First-principles data

Crystal  Symmetry  System  Method  Remark  Result  experimental value
BaPt3Al4(102) surface  P4/mmm  -  DFT (r2SCAN)  -  surface energy per unit area 0.99 J m-2  -
TlPd2Te3  R-3m  -  r2SCAN+rVV10  -  net spin moment 0.00 μB/atom  -
Ca2NdMg4Ge4(110) surface  Immm  -  DFT (r2SCAN)  -  surface energy per unit area 0.88 J m-2  -
Cu2Al(110) surface  I4/mmm  -  RPBE  -  DFT-RPBE adsorption energy E_ads of H 0.09 eV; adsorption energy of CH3 calculated with the RPBE functional 1.10 eV; energy of adsorption of H minus that of CH3 using the Hammer–Hansen–Nørskov revised PBE (RPBE) functional -1.01 eV  -
LaCrSe3(001) surface  Pnma  -  r2SCAN+rVV10  -  ionization energy 4.64 eV  -
ScIr3B4  P63/m  -  DFT (r2SCAN)  -  crystallographic density D_x 12.84 g cm⁻³; energy relative to competing phases -44 meV atom⁻¹; cohesive energy 6.90 eV atom⁻¹; total density of states (TDOS) at E_F 0.11 per eV per atom  -
behierite (tantalum borate)  -  -  DFT (r2SCAN)  -  net spin moment 0.00 μB/atom  -
ZrNiGa  P-62m  -  DFT (r2SCAN)  -  ΔE_f -0.69 eV atom⁻¹  -
CaMg2Bi2  P-3m1  -  r2SCAN+rVV10  -  net spin moment 0.00 μB/atom  -
half-Heusler HoAuPb  -  -  DFT (r2SCAN)  -  ΔE_f -0.82 eV atom⁻¹  -
BaY2NiO5  Immm  -  DFT (r2SCAN)  -  net spin moment 0.00 μB/atom  -
solid solution of 20 mol% GaSe in InSe, Cd-doped at a level of 10^17.6 cm⁻³, after growth at 650 °C with anion share 0.72  -  -  VASP (PBEsol with hybrid band edges)  -  log10 of the solubility limit in cm⁻³ 18.30; supersaturation Δμ -0.232 eV  -
La2TeI2  R-3m  -  vdW-DF3-opt2  -  isolated-layer ionization energy IE (work function if metallic) 3.99 eV; vacuum level offset ΔE_vac between the two sides of an isolated layer 0.00 eV; calculated ΔE_g (free-standing 1L − bulk) 0.00 eV; net sheet magnetisation of a free-standing layer 0 μB per nm²  -
GaAs–AlAs alloy (45% AlAs) doped with Mg to 10^18.6 cm⁻³, grown at 700 °C, anion share 1 and a hydrogen partial pressure of 10^−1 bar, with a post-growth anneal at 450 °C  -  -  VASP (PBEsol)  in holes, at the solubility limit  log10 of the doping limit in cm⁻³ 19.35  -
Ag/Ag(100) at +2% strain, 250 K and 0.05 ML/s  -  -  PBE hop and exchange barriers with kinetic Monte Carlo  -  proportion of atoms entering the seed by place exchange 0.0 %  -
SnS with 10^18.9 potassium dopant atoms per cubic centimetre, synthesized at 500 °C with the anion share set to 1  -  -  VASP (PBEsol with hybrid band edges)  -  log10 of the hole concentration in cm⁻³ 19.35; E_A − E_V 0.00140 eV; base-10 logarithm of the compensating charge per cubic centimeter 12.84; supersaturation Δμ -0.146 eV  -
1T-germanium diiodide  -  -  DD-r2SCANH with spin-orbit coupling  -  calculated bandgap 2.75 eV  band gap = 2.59 eV (optical measurement)
yttrium oxynitrate (YO(NO3))  Pcca  -  hybrid DFT (HSE06)  -  calculated minimum direct band gap 4.58 eV  -
BeAlB(111) surface  F-43m  -  RPBE  -  adsorption energy of OH calculated with the RPBE functional -1.48 eV  -
GaP–AlP alloy (40% AlP) doped with Be to 10^17.25 cm⁻³, grown at 850 °C, anion share 0.45 and a hydrogen partial pressure of 10^−1 bar, with a post-growth anneal at 550 °C  -  -  VASP (PBEsol)  -  log10 of the hole concentration in cm⁻³ 17.21; E_A − E_V 0.0561 eV; supersaturation Δμ -0.998 eV  -
ZnSn(BO3)2  R-3  neutral oxygen monovacancy (V_O), O-rich chemical potentials  DFT (r2SCAN)  -  defect formation energy 5.42 eV  -
SiMe3(OMe), 350 °C  -  -  B3LYP-D3(BJ) energies with OrbMol vibrations in transition-state theory  -  log₁₀ of the oxide selectivity S_oxide 2.39  -
ZrTiSb2(100) surface  P21  -  RPBE  -  DFT-RPBE adsorption energy E_ads of H -0.32 eV  -
AcTe  Pm-3m  -  DFT-LDA  -  ΔE_f -1.47 eV atom⁻¹  -